Simulation summary

With SevenNet-0 (machine-learned potential), we obtain for ZrSiO₄ (zirconium orthosilicate) (space group P321, trigonal) a formation energy of -2.93 eV/atom. In experiments on ZrSiO4 (zircon, I41/amd), the formation enthalpy is -2033.4 kJ/mol.
Calculations on TiPTe₃ (space group R3̄, rhombohedral) with r²SCAN (remark: doubtful: it includes the strain energy of another functional's geometry) yield a formation energy of -0.32 eV/atom.
Calculations on the Pt-Cu-Al compound PtCuAl₂ (space group P4/mmm, tetragonal) with SevenNet-0 (machine-learned potential) yield a formation energy of -0.62 eV/atom.
Calculations on ordered Ta₀.₅Nb₁.₅CN (space group Pm, monoclinic) with PBE (remark: doubtful: it includes the strain energy of another functional's geometry) yield a formation energy of -0.72 eV/atom.
With PBEsol, we obtain for Ti₂PbCN₂ (space group P3m1, trigonal) a formation energy of -0.63 eV/atom.
Calculations on CO2 (space group P6222) with PBE (remark: doubtful: it includes the strain energy of another functional's geometry) yield a formation energy of -0.67 eV/atom.
Calculations on SrCaSbI (space group Pmmm, orthorhombic) with LDA yield a formation energy of -1.49 eV/atom.
Calculations on LiMoP₂O₈ (space group P3, trigonal) with PBE yield a formation energy of -2.07 eV/atom.
With LDA, we obtain for GaN (gallium(III) nitride) (space group P6₃/mmc, hexagonal) a formation energy of -0.21 eV/atom. In the lab, GaN (P63mc) shows a formation enthalpy of -100 kJ/mol, or -0.54 eV/atom.
Calculations on Hf3GeO8 (space group P4/mmm) with RPBE (remark: doubtful: it includes the strain energy of another functional's geometry) yield a formation energy of -2.55 eV/atom.
With LDA, we obtain for CdIn2GeO6 (space group P-6m2) a formation energy of -1.58 eV/atom.
With PBE, we obtain for a sheet of TiVO4 (remark: doubtful: it includes the strain energy of another functional's geometry) a formation energy of -2.54 eV/atom.
Calculations on ZrSi₃C₂Ge₂ (space group P3m1, trigonal) with r²SCAN (remark: doubtful: it includes the strain energy of another functional's geometry) yield a formation energy of 0.13 eV/atom.
With PBE, we obtain for ordered W₀.₇₅Mo₀.₂₅O₃ (space group Cmmm, orthorhombic) a formation energy of -2.15 eV/atom.
With r²SCAN, we obtain for GeSb₂Se₂Te₂ (space group I4̄m2, tetragonal) a formation energy of -0.04 eV/atom.
Calculations on WPt3SSe7 (space group P3m1) with rev-vdW-DF2 yield a formation energy of -0.33 eV/atom.